Sn2Au3Sb2 in C2/m, (110) slab, 4.0 Å thick film by vdW-DF3-opt1 → work function φ 4.41 eV
CoSi in Pnma, (100) slab, 5.3 Å thick film by DFT-PBEsol → work function φ 4.98 eV; vs expt.: CoSi (P213): work function = 4.87 eV (polycrystal)
AlGaPtSc in Cmc21, (010) slab, 9.7 Å thick film by DFT-r2SCAN → work function φ 3.48 eV
Cu2NiRh in R-3m, (11-20) slab, 6.4 Å thick film by DFT-PBEsol → work function φ 4.61 eV
TaCaN2 in R-3m, (10-10) slab, 4.5 Å thick film by DFT-r2SCAN → work function φ 3.00 eV
YTaN2 in R-3m, (10-10) surface, 5.6 Å film by r²SCAN+SOC → work function φ 3.56 eV
ScGe3 in Cmcm, (001) slab, 3.8 Å thick film by DFT-PBEsol → work function φ 4.04 eV
Cu13Ni2 in P-1, (010) slab, 10.7 Å thick film by DFT-PBEsol → work function φ 4.68 eV
Sn3MoHfSe10 in Cm, two-dimensional (2D) nanosheet, 1L by r²SCAN+rVV10+SOC (remark: doubtful) → work function φ 5.63 eV
Sn4CuNi2 in R-3m, (10-11) slab, 7.1 Å thick film by DFT-PBEsol → work function φ 4.36 eV
In3PtIr2Mg3 in P-62m, (10-10) slab, 6.6 Å thick film by DFT-r2SCAN (remark: doubtful) → work function φ 4.24 eV
Cu2Pt in P-3m1, (10-10) slab, 9.2 Å thick film by rVV10 → work function φ 5.21 eV
CoNb5 in Cmmm, (100) slab, 9.1 Å thick film by DFT-PBEsol → work function φ 4.49 eV
WNbS2Te2 in Cm, two-dimensional (2D) nanosheet, 2 ML by TM (remark: doubtful) → work function φ 4.97 eV
Ba2Ca3Ag2 in C2/m, (110) surface, 8.4 Å film by optB86b-vdW → work function φ 2.76 eV
OsMgO4 in Cmmm, (010) slab, 9.7 Å thick film by DFT-PBEsol → work function φ 5.58 eV
Nb2TaV2C5 in C2/m, (110) slab, 11.6 Å thick film by DFT-PBEsol → work function φ 4.25 eV
CuPdSc2 in P4/mmm, (110) slab, 6.9 Å thick film by DFT-r2SCAN → work function φ 3.47 eV
CrLaOSe2 in C2/m, (010) slab, 3.9 Å thick film by DFT-r2SCAN → work function φ 4.91 eV
TaIr2Ga, (100) film, about 8 Å thick ({110} on the underlying tetragonal axes), with In for the outermost Ga by DFT-PBEsol → work function φ 4.73 eV
Hf5CN4 in C2/m, (100) slab, 18.5 Å thick film by HSEsol → work function φ 3.94 eV
Au2Al in Cmc21, (010) surface, 8.9 Å film by BEEF-vdW → work function φ 4.85 eV
perovskite SrIrO3 in Pnma, (100) surface, 11.2 Å film by DFT-HSE06 (remark: doubtful: the cells may differ in a second way, such as a distortion that only some of them made, so their differences needn't come from the stated change) → work function φ 5.37 eV; vs expt.: SrIrO3 (orthorhombic perovskite, Pnma): work function = 5.3 eV (film, XPS secondary electron cut-off)
AuLaBa2 in P4mm, (110) slab, 11.1 Å thick film by DFT-PBEsol → work function φ 2.45 eV